First-principles data

According to r2SCAN meta-GGA, Hf₂RhIn₈ in #123 has a calculated bandgap energy of 0.00 eV. At the DFT (PBE) level, HfTa₃Ge in #129 shows a calculated bandgap energy of 0.00 eV. At the DFT (PBE) level, Na₅HoTe₄ in #141 (remark: 4f levels left out) shows a calculated bandgap energy of 1.98 eV. According to DD-r2SCANH with spin-orbit coupling, SrTaO₂N in #26 has a calculated bandgap energy of 2.72 eV. Experiment gives SrTaO2N (tetragonal perovskite, I4/mcm) a band gap of 2.1 eV (powder, diffuse reflectance). At the HSE06 hybrid DFT level, inverse trirutile Cr₂WO₆ in #136 shows a calculated bandgap energy of 2.89 eV. According to HSE06 hybrid DFT, Ba2CoSbO6 in I4/mmm has a calculated bandgap energy of 2.81 eV. At the HSEsol level, CsAgPdCl6 in F-43m shows a calculated bandgap energy of 0.91 eV. According to HSE06 hybrid DFT, Ag2ZrTe3 in C2/m has a calculated bandgap energy of 0.89 eV.